Calculated properties

* Ti2VO4 (space group P-1): r2SCAN+U (remark: the magnetic order is undecided) net moment 0.7 μB/atom
* OsO2 (space group P42/mnm): DFT (r2SCAN) elongation of the equilibrium shape 1, flatness of the equilibrium shape 1.05, share of the equilibrium shape on its main form of face 33 %, mean surface energy of the equilibrium shape 1.70 J/m², formation energy of a 5 nm particle -0.906 eV per atom, sphericity of the equilibrium shape 0.95
* Fe2TiO5 (space group P-1): DFT (r2SCAN) bulk modulus 131 GPa
* Mn6CoRu (221) (space group Cmmm): DFT (r2SCAN) adsorption energy of whole H2O in r2SCAN -0.53 eV
* HfNbSn (001) (space group I4/mmm): the study of adsorption in HSE06+D4 (starting from r2SCAN's structures) adsorption energy of H by HSE06+D4 0.07 eV
* Bi3SbS6 (space group P21/m): r2SCAN+rVV10 density 6.02 g/cm³, energy above competing phases 32 meV/atom, cohesive energy 3.28 eV/atom
* KCuHfS3 (space group Cmcm), temperature: 900, phases: crystal: r2SCAN+rVV10 volume of the crystal at 900 K, by ab initio dynamics 22.05 Å³ per atom
* EuMg2As2 (10-12) (space group P-3m1): DFT (r2SCAN) surface energy 0.8 J/m2
* scheelite-type ErVO4, H_i: r2SCAN, against HSE06's band edges (remark: 4f levels left out) defect's donor level, below the conduction-band bottom 1.26 eV, defect's deepest level, from the nearer band edge 1.26 eV, formation energy of interstitial H⁺ at the valence-band top, from H2 gas -1.73 eV
* KGdPdO3 (space group C2/m): DFT (r2SCAN) volume 15 Å³/atom; vs observed: volume 15.04 Å³/atom (294 K, diffraction)
* BiInO3 (space group R3c): hybrid DFT (HSE06) calculated least direct gap 4.40 eV, calculated band gap with spin-orbit coupling 3.73 eV
* ErAsO4 (space group I41/amd): DFT (r2SCAN) energy of formation -2.6 eV/atom